DFT results

[hybrid DFT (HSE06)] Bi₂Se₃ (bismuth triselenide), freestanding sheet, +3% in-plane biaxial strain: valence band maximum below the vacuum level = 6.56 eV
[DFT (PBE)] Ga7YP8 in P3m1 (remark: doubtful): me* = 0.73 mₑ
[rev-vdW-DF2] WCrP2Br2 in P-6m2, on the lattice of WMoP2Br2: mean nearest-neighbour (NN) spacing = 2.488 Å, average distance from the Cr site to its 6 nearest neighbors = 2.505 Å
[PET-OMAD-S (machine-learned potential)] Bi2O2Se in I4/mmm, -4.5% uniaxial strain along [001], other dimensions held (remark: without LO-TO splitting): highest-frequency Γ mode without LO–TO splitting = 424 1/cm
[HSE06@PBE] WMoO₆, freestanding sheet, uniaxial strain εxx = -2.4%, x ∥ shortest lattice vector: computed bandgap energy = 3.10 eV
[DFT (PBEsol)] Zn₂SbAsO₇ in C2/m, at the lattice parameters of Zn₂VAsO₇: reciprocal of the direction-averaged inverse hole effective mass = 1.886 mₑ
[DFT (PBEsol)] CdZnTe₂ in R3m, under uniaxial strain of +2% in the [112̄0] direction: computed minimum vertical band gap = 0.481 eV
[GFN1-xTB (tight binding)] Co4GeSi3 in P21, +1.5% uniaxial strain along [001]: V/N = 11.7 Å³/atom
[DFT (PBE)] Mn₂SeTe in P6̄m2, (0001) biaxial strain, ε = +1.6%: V/N = 21.5 Å³/atom
[DFT (r2SCAN)] beta-AlNi, (111) biaxial strain, ε = +4.5%: V/N = 12.6 Å³/atom [measured: unstrained AlNi (Pm-3m): volume 11.96 Å³/atom (diffraction)]
[MACE-MPA-0 (machine-learned potential)] Pb₃CdS₂Te₂ in P4/mmm: V/N = 30.2 Å³/atom
[DFT (PBEsol)] LiBS2 in P3m1, +1% uniaxial strain along [0001]: reciprocal of the direction-averaged inverse hole effective mass = 0.884 mₑ